First-principles data

According to HSE06 with spin-orbit coupling, CsRbPt (Pnma) has an offset of the smallest direct gap above the band gap from the HSE06 hybrid functional with spin-orbit interaction of 0.02 eV.

At the r²SCAN level, Ba₂MnFeO₅ (Cc) shows a largest atomic magnetic moment of 3.59 μB, a saturation magnetic polarisation J_s of 0.00 T and an energy change from FM to the most stable non-FM ordering of -107.2 meV per magnetic atom.

At the r2SCAN+rVV10 level, BaGe₂S₅ (Cm) shows an average volume per atom of 24.2 Å3/atom. Measurements on BaGe2S5 (Fd-3m) find a volume of 25.84 Å³/atom (diffraction).

According to GGA-PBE, Li₅Hf₂B₂ (P6̄m2) has an average volume per atom of 17.5 Å3/atom.

According to r²SCAN, Ca₃EuN₂H₂ (C2/m) has a formation energy from the elements of -0.88 eV atom⁻¹.

At the GGA-PBE level, NaSnAs (P6₃mc) shows an average volume per atom of 28.2 Å3/atom.

According to r²SCAN, Gd2CTe (P63/mmc) has a bulk modulus B_0 of 87 GPa.

According to r²SCAN, Y4Os3Ga5 (P-1) has a net magnetic moment μ of 0.00 Bohr magnetons per atom.

At the r²SCAN level, Pd₆TlBi (P4/mmm) shows a net magnetic moment μ of 0.00 Bohr magnetons per atom.

At the r²SCAN level, Be₂PN₃ (Imm2) shows a net magnetic moment μ of 0.00 Bohr magnetons per atom.

At the GGA-PBE level, orthorhombic NdCoO₃ (remark: 4f levels left out) shows a computed E_g of 0.23 eV.

At the r2SCAN+U level, LiCrF₆ (R3̄) shows a density of 3.10 g/cm3 and an E_hull (compound itself excluded from the hull) of -22 meV atom⁻¹.